Simulation summary

K2PdO2 (space group Immm)
functional: DFT-r2SCAN
volume: 16.1 Å³/atom

Sr2Nb5O9 (space group P4/mmm)
functional: DFT-r2SCAN
volume: 13.0 Å³/atom
experiment: volume = 12.90 Å³/atom (293 K, diffraction)